Formula & Space group & Case & Theory & Remark & Result & measured \\
\hline
anatase (titanium dioxide) & - & under biaxial strain of +2% in the (001) plane, other dimensions fixed & DFT-PBEsol & - & average electron effective mass 0.58 mₑ & unstrained TiO2 (anatase, I41/amd): electron mass 1 m_e (single crystal) \\
aluminum & - & - & PW91 & - & near-Fermi-level density of states (DOS, window half-width ≈ 0.2 eV) 0.389 states/eV per atom; average Fermi velocity 15.01 10⁵ m/s; ħω_p (directional average) 12.52 eV; (ρλ)_avg over directions 4.985 10⁻¹⁶ Ω m² & plasma energy 14.75 eV (fcc, optical), product of resistivity and mean free path 7.6 10⁻¹⁶ Ω m² (single crystal, by Fuchs' model, residual resistivity against thickness) \\
MoAlB MAB phase & Cmcm & - & PET-OMAD-S (machine-learned potential) & without LO-TO splitting & highest Γ-point phonon frequency 753 1/cm & - \\
L12 ScRh3 & - & - & DFT-PBEsol & - & ν_VRH 0.308; longitudinal wave speed cL in a polycrystal 5.778 km/s; shear sound speed (polycrystalline) 3.042 km/s; Debye temperature from elastic constants 415.1 K & - \\
TaSiC2 & P3m1 & - & PET-MAD-S 1.6 (machine-learned potential) & without LO-TO splitting & highest Γ-point phonon frequency 836 1/cm & - \\
fluorite-type lanthanum dihydride & - & (001) biaxial strain, ε = +3% & DFT-PBEsol & - & minimum optical phonon frequency ω_min at the Γ point (imaginary modes negative) 805.6 1/cm; phonon resistivity ρph perpendicular to c at T = 300 K 18.64 uOhm cm; c-axis electron-phonon resistivity at 300 K 15.29 uOhm cm; electron-phonon coupling constant λ 0.201; 300 K electron mean free path 10.01 nm & unstrained LaH2 (Fm-3m): resistivity 30 μΩ cm (295 K) \\
TaPd2 & Immm & - & optB88-vdW & - & near-Fermi-level density of states (DOS, window half-width ≈ 0.2 eV) 0.598 states/eV per atom; average Fermi velocity 5.130 10⁵ m/s & - \\
HfSiC2 & R3m & (0001) biaxial strain, ε = -1.2% & MACE-MPA-0 (machine-learned potential) & - & cell volume per atom 13.2 A^3/atom & - \\
α-tantalum hemicarbide & - & - & DFT-r2SCAN & - & cell volume per atom 13.8 A^3/atom & volume 13.77 Å³/atom (293 K, diffraction) \\
SiTiN2 & R-3m & - & DFT-PBEsol & - & near-Fermi-level density of states (DOS, window half-width ≈ 0.2 eV) 0.156 states/eV per atom; average Fermi velocity 4.004 10⁵ m/s; GH 249.2 GPa; polycrystalline Young's modulus (Hill) 580.5 GPa; elastic tensor component C11 650.8 GPa; elastic tensor component C12 137.6 GPa & - \\
wurtzite InN & P63mc & +3.6% biaxial strain in the (0001) plane & PET-OMat-S (machine-learned potential) & - & cell volume per atom 16.8 A^3/atom & unstrained InN (P63mc): volume 15.39 Å³/atom (diffraction) \\
Ir3Cu & P-6m2 & - & DFT-PBE & - & ΔHf 0.11 eV/atom & - \\
B2 IrAl & - & (001) biaxial strain, ε = -0.5% & DFT-PBEsol & - & cell volume per atom 13.3 A^3/atom & - \\
VNbC & P3m1 & on the lattice of TaNbC & DFT-PBEsol & doubtful & average Fermi velocity 2.042 10⁵ m/s; Drude ħω_p (ab-plane component) 2.269 eV; Drude plasma energy ħω_p along the c axis 2.403 eV; ρλ along the c-axis 23.73 10⁻¹⁶ Ω m² & - \\
c-boron arsenide & - & +4.5% strain along [111], no Poisson relaxation & SCAN & - & mh* (harmonic average over directions) 0.241 mₑ; E_strain 28.10 meV per atom; uniaxial tensile stress (negative in compression) 14.08 GPa & - \\
Ru3Al & Fm-3m & constrained to the Cu3Al lattice & DFT-PBEsol & - & net magnetic moment μ 0.00 μB/atom & - \\
MgCNi3 & Pm-3m & 3 GPa & DFT-PBEsol & - & near-Fermi-level density of states (DOS, window half-width ≈ 0.2 eV) 0.856 states/eV per atom; ħω_p (directional average) 3.402 eV; (ρλ)_avg over directions 10.98 10⁻¹⁶ Ω m² & MgCNi3 (Pm-3m) at ambient pressure: plasma energy 2.11 eV (polycrystal, 300 K, Drude-Lorentz fit to infrared conductivity) \\
GeSiC2 & R3m & (0001) biaxial strain, ε = +1.6% & GFN1-xTB (tight binding) & - & calculated band gap 0.86 eV & - \\
Li4IBr3 & Pm-3m & - & DFT (LDA) & - & ΔHf -1.73 eV/atom & - \\
B2PSb & R3m & under biaxial strain of +3% in the (0001) plane, other dimensions fixed & DFT-PBEsol & - & minimum optical phonon frequency ω_min at the Γ point (imaginary modes negative) 147.9 1/cm & - \\
palladium & - & 4 GPa & WC & - & near-Fermi-level density of states (DOS, window half-width ≈ 0.2 eV) 2.090 states/eV per atom; average Fermi velocity 3.034 10⁵ m/s; ħω_p (directional average) 7.604 eV; (ρλ)_avg over directions 4.015 10⁻¹⁶ Ω m² & Pd (Fm-3m) at ambient pressure: plasma energy 6.5 eV (crystalline, Drude range up to 0.16 eV, damping 0.16 eV, optical) \\
antifluorite Rb2Se & Fm-3m & - & GW (G0W0 from PBE) & - & calculated Eg^dir 3.608 eV & - \\
HfTiC2 & P4/nmm & - & MACE-MPA-0 (machine-learned potential) & without LO-TO splitting & highest Γ-point phonon frequency 648 1/cm & - \\
Rh3Ni & P-6m2 & - & DFT-PBEsol & - & cell volume per atom 12.9 A^3/atom & - \\